Q: What does r2SCAN+rVV10 give for tetragonal PaSbTe (space group P4/nmm) (ISPIN = 1)?
A: The volume is 27.6 Å3/atom.

Q: What does DFT-r2SCAN give for rhombohedral CrKS$_{2}$ (space group R$\bar{3}$m)?
A: The volume is 20.4 Å3/atom.
Measurements on CrKS2 (R-3m) find a volume of 19.99 Å³/atom (diffraction).

Q: What does DFT-PBE give for tetragonal CuMn$_{2}$LiN (space group P4/mmm)?
A: The volume is 11.1 Å3/atom.

Task: estimate the DFT-PBE result for orthorhombic ordered U$_{2}$Zr$_{0.5}$Ti$_{0.5}$ (space group Pmmm).
Answer: volume 19.7 Å3/atom